At the r2SCAN meta-GGA level, AgLi₂Sb in F4̄3m (remark: without LO-TO splitting) shows a maximum zone-center phonon frequency (no LO-TO splitting) of 304 cm^-1.

According to r2SCAN meta-GGA, Sr₂PN₃ in Cmce (remark: without LO-TO splitting) has a maximum zone-center phonon frequency (no LO-TO splitting) of 1002 cm^-1.

At the r2SCAN meta-GGA level, SrB₂Se₄ in Cc (remark: without LO-TO splitting) shows a maximum zone-center phonon frequency (no LO-TO splitting) of 801 cm^-1.

According to r2SCAN+rVV10, Ca₆TeSe₅ in C2/m (remark: without LO-TO splitting) has a maximum zone-center phonon frequency (no LO-TO splitting) of 256 cm^-1.

According to r2SCAN meta-GGA, AgSc(SeO3)2 in Pnma (remark: has imaginary modes; without LO-TO splitting) has a maximum zone-center phonon frequency (no LO-TO splitting) of 868 cm^-1.

According to r2SCAN meta-GGA, Nb₂Mg₃O₈ in Cmce (remark: without LO-TO splitting) has a maximum zone-center phonon frequency (no LO-TO splitting) of 872 cm^-1.

At the r2SCAN meta-GGA level, Ce₂N₂Se in P3̄m1 (remark: without LO-TO splitting) shows a maximum zone-center phonon frequency (no LO-TO splitting) of 468 cm^-1.

According to r2SCAN+U, Mg8Mn3O11 in R-3m (remark: without LO-TO splitting) has a maximum zone-center phonon frequency (no LO-TO splitting) of 689 cm^-1.

According to r2SCAN meta-GGA, LaSb5O12 in R-3m (remark: without LO-TO splitting) has a maximum zone-center phonon frequency (no LO-TO splitting) of 806 cm^-1. In experiments on it, the highest zone-centre phonon is 794 cm⁻¹ (powder, FTIR absorption).

According to r2SCAN+rVV10, Ca₂Sr₂SbAsO in I4mm (remark: without LO-TO splitting) has a maximum zone-center phonon frequency (no LO-TO splitting) of 341 cm^-1.

According to PBEsol+U, A-type Eu₂O₃ in P3̄m1 (remark: without LO-TO splitting) has a maximum zone-center phonon frequency (no LO-TO splitting) of 466 cm^-1. As measured, Eu2O3 (Ia-3) has a highest zone-centre phonon of 559 cm⁻¹ (powder, Raman).

According to r2SCAN meta-GGA, AuIr(SO4)2 in C2/m (remark: has imaginary modes; without LO-TO splitting) has a maximum zone-center phonon frequency (no LO-TO splitting) of 1244 cm^-1.

At the r2SCAN+rVV10 level, Cs2NaLi2I5 in C2/m (remark: without LO-TO splitting) shows a maximum zone-center phonon frequency (no LO-TO splitting) of 301 cm^-1.

At the r2SCAN+rVV10 level, AsP₂ in C2/m (remark: has imaginary modes; without LO-TO splitting) shows a maximum zone-center phonon frequency (no LO-TO splitting) of 508 cm^-1.

At the r2SCAN meta-GGA level, PdAsS in P2₁3 (remark: without LO-TO splitting) shows a maximum zone-center phonon frequency (no LO-TO splitting) of 333 cm^-1.

According to r2SCAN meta-GGA, Ni₂TiMgSb₂ in I4̄2d (remark: without LO-TO splitting) has a maximum zone-center phonon frequency (no LO-TO splitting) of 279 cm^-1.

According to r2SCAN meta-GGA, PdBi₂Ag₂O₆ in C2/m (remark: has imaginary modes; without LO-TO splitting) has a maximum zone-center phonon frequency (no LO-TO splitting) of 550 cm^-1.

At the r2SCAN meta-GGA level, LiBC in P6₃/mmc (remark: without LO-TO splitting) shows a maximum zone-center phonon frequency (no LO-TO splitting) of 1183 cm^-1. Experimentally, it has a highest zone-centre phonon of 1172 cm⁻¹ (powder, 295 K, micro-Raman).

According to r2SCAN+rVV10, CuN₂O₆ in P1̄ (remark: without LO-TO splitting) has a maximum zone-center phonon frequency (no LO-TO splitting) of 1454 cm^-1.

At the r2SCAN meta-GGA level, Sr₂NO₆H₃ in P6̄2m (remark: without LO-TO splitting) shows a maximum zone-center phonon frequency (no LO-TO splitting) of 3801 cm^-1.

At the r2SCAN meta-GGA level, Pt₄Cu₃CaO₁₂ in Im3̄ (remark: has imaginary modes; without LO-TO splitting) shows a maximum zone-center phonon frequency (no LO-TO splitting) of 655 cm^-1.

At the r2SCAN meta-GGA level, Li₄O₃H₃Cl in P2₁/m (remark: without LO-TO splitting) shows a maximum zone-center phonon frequency (no LO-TO splitting) of 3794 cm^-1.

According to r2SCAN+U, distorted trirutile Ta₂CrO₆ (remark: without LO-TO splitting) has a maximum zone-center phonon frequency (no LO-TO splitting) of 863 cm^-1.

According to r2SCAN+rVV10, MoWTe₄ in Cmm2 (remark: without LO-TO splitting) has a maximum zone-center phonon frequency (no LO-TO splitting) of 283 cm^-1.

At the r2SCAN+U level, Fe₂CaF₁₀ in Pc (remark: without LO-TO splitting) shows a maximum zone-center phonon frequency (no LO-TO splitting) of 754 cm^-1.

At the r2SCAN+U level, Bi4Mn6O19 in I23 (remark: has imaginary modes; without LO-TO splitting) shows a maximum zone-center phonon frequency (no LO-TO splitting) of 688 cm^-1.

At the r2SCAN meta-GGA level, monoclinic vaterite (CaCO₃) in C2/c (remark: has imaginary modes; without LO-TO splitting) shows a maximum zone-center phonon frequency (no LO-TO splitting) of 1573 cm^-1. In experiments on CaCO3 (Pnma), the highest zone-centre phonon is 1575 cm⁻¹ (298 K, Raman spectroscopy).

At the r2SCAN meta-GGA level, Ir₂LaO₆ in P3̄1m (remark: without LO-TO splitting) shows a maximum zone-center phonon frequency (no LO-TO splitting) of 682 cm^-1.

According to r2SCAN meta-GGA, PtAuF6 in P-1 (remark: without LO-TO splitting) has a maximum zone-center phonon frequency (no LO-TO splitting) of 628 cm^-1.

At the r2SCAN+rVV10 level, ThTl₄Te₄ in C2/m (remark: without LO-TO splitting) shows a maximum zone-center phonon frequency (no LO-TO splitting) of 132 cm^-1.

At the r2SCAN meta-GGA level, Cr₂MgS₄ in Fd3̄m (remark: without LO-TO splitting) shows a maximum zone-center phonon frequency (no LO-TO splitting) of 382 cm^-1.

According to r2SCAN+U, TiIn₂MnO₆ in R3 (remark: without LO-TO splitting) has a maximum zone-center phonon frequency (no LO-TO splitting) of 649 cm^-1.